Simulation summary

bunsenite (NiO), (001) biaxial strain, ε∥ = +2.4%, ε⊥ = 0 by WC (remark: not the ground state; doubtful) -> magnetic moment 0.9 Bohr magnetons per atom
HfZr3CN3 (space group Amm2), -1.2% uniaxial strain along [001] by DFT (PBEsol) -> atomic volume 12 Å^3/atom
GaAs, [111] axis strained uniaxially by +1% by DFT (PBE) -> lowest optical-branch frequency at the BZ center (negative for an imaginary mode) 252.2 1/cm
AlGaSc3N5 (space group I4mm), +1.5% (001) biaxial strain by MACE-MPA-0+D3(BJ) (machine-learned potential) -> atomic volume 11 Å^3/atom
WS2, two-dimensional crystal by Stillinger-Weber (force field) (remark: without LO-TO splitting) -> maximum zone-center phonon frequency (no LO-TO splitting) 486 1/cm
cuprite Cu2O, uniaxially strained by +1.5% along [001], zero transverse strain by LDA+U -> strain-induced change in total energy 1.321 meV atom⁻¹, σ (uniaxial, tension positive) 2.272 GPa
Sc2GeSiO7 (space group Cm) by DFT (PBEsol) -> atomic volume 12 Å^3/atom
orthorhombic InS, pressurized to 3 GPa by DFT (PBE) -> atomic volume 23 Å^3/atom; vs expt.: InS (Pnnm) at ambient pressure: volume = 23.29 Å³/atom (diffraction)
AlGaInN3 (space group Imm2) by MACE-MPA-0 (machine-learned potential) -> Debye temperature ΘD from the average sound velocity 539.6 K
Zn5Se2Te3 (space group C2/m) by DFT (r2SCAN) -> density 6.591 g/cm3, nearest-neighbor distance averaged over all atoms 2.654 Å, lattice parameter a 12.46 Å, b-axis length 5.568 Å, unit cell dimension c 8.837 Å, lattice parameter β (conventional cell) 134.5 deg
FePS3 (space group C2/m), -1.2% (001) biaxial strain by DFT (LDA) (remark: not the ground state; doubtful: the gap is so narrow that the bands may be crossed or inverted) -> calculated band gap 0.1 eV
AlGa2InP4 (space group Pm), [001] axis strained uniaxially by -1% by HSE06@PBE -> calculated minimum direct band gap 2.038 eV
ZnMgSe2 (space group Pmc21) by DFT (PBE) -> atomic volume 25 Å^3/atom
HfTi2VO8 (space group P2), -2% uniaxial strain along [010] by DFT (LDA) -> lattice parameter a 5.388 Å, b-axis length 5.241 Å, unit cell dimension c 5.570 Å, density 5.464 g/cm3, nearest-neighbor distance averaged over all atoms 1.898 Å, shortest V nearest-neighbour distance 1.871 Å
BiSb3Se6, sheet by hybrid DFT (HSE06) (remark: doubtful) -> E_vac − E_VBM 5.6 eV
PdS2 (space group Pbca), -0.8% (001) biaxial strain by vdW-DF-C09 (remark: doubtful: it relaxed to a cell whose proportions differ from the given one's by over 8%) -> electronic DOS in a window of about ±0.4 eV centered on the Fermi energy 0.291 states/eV per atom, strain-induced change in total energy 0.655 meV atom⁻¹, mean in-plane stress (negative in compression) -0.723 GPa
W2GeSi3 (space group Cmmm), pressurized to 7.5 GPa by DFT (PBEsol) -> atomic volume 13 Å^3/atom
Zr2Hf3N5 (space group R-3m), +2% (0001) biaxial strain by DFT (PBE) -> perpendicular strain ε⊥ along the (0001) normal -1.652 %
Pd3Mn3AsP2 (space group P-6) by DFT (PBEsol) -> formation energy -0.3 eV/atom
AlIn2P2As (space group P3m1) by GW (G0W0 from LDA) -> calculated minimum direct band gap 0.880 eV
Sn2CdMgO6 (space group R3), pressurized to 10 GPa by DFT (PBEsol) -> atomic volume 11 Å^3/atom
TiHf2SiO8 (space group Cmm2), -2% (100) biaxial strain by PET-OMat-S (machine-learned potential) -> atomic volume 11 Å^3/atom
PbSn3O4, two-dimensional crystal by rSCAN -> calculated minimum direct band gap 3.211 eV
zinc-blende AlP (space group F-43m), [001] axis strained uniaxially by +1.5% by DFT (PBE) (remark: without LO-TO splitting) -> maximum zone-center phonon frequency (no LO-TO splitting) 425 1/cm; vs expt.: unstrained AlP (F-43m): zone-centre TO phonon = 54.6 meV, or 440 cm⁻¹ (300 K)
NbYO2Se2 (space group P-4m2) by WC (remark: doubtful: the gap is so narrow that the bands may be crossed or inverted) -> calculated minimum direct band gap 0.069 eV
RbAu3S2 (space group C2/m) by DFT (PBE) -> density 6.837 g/cm3, nearest-neighbor distance averaged over all atoms 2.525 Å, lattice parameter a 20.57 Å, b-axis length 4.484 Å, unit cell dimension c 8.578 Å, lattice parameter β (conventional cell) 114.6 deg
AlSc5N6 (space group P31m) by DFT (PBE) -> lowest optical-branch frequency at the BZ center (negative for an imaginary mode) 208.6 1/cm
Sr3Ga3Si2TaO14 (space group P321) by DFT (LDA) (remark: doubtful: it includes the strain energy of another functional's geometry) -> formation energy -3.0 eV/atom
Fe4CdB4Pb (space group Cmmm) by DFT (PBEsol) -> electronic DOS in a window of about ±0.2 eV centered on the Fermi energy 0.599 states/eV per atom, spin polarization ratio near the Fermi energy -3.84 %, maximum local spin moment 1.107 μB
Li2ClBr (space group P3m1), +1% biaxial strain in the (0001) plane by DFT (r2SCAN) -> static dielectric constant 5
SnHf2SiO8 (space group P-1), +1% (010) biaxial strain by WC -> calculated minimum direct band gap 2.888 eV
MnTaB2 (space group Amm2) by PET-OMat-S (machine-learned potential) -> VRH shear modulus G 176.1 GPa, VRH Young's modulus 427.1 GPa, νH 0.213, longitudinal acoustic velocity (polycrystalline average) 6.731 km/s, transverse elastic wave velocity in the polycrystal 4.066 km/s, Debye temperature ΘD from the average sound velocity 620.4 K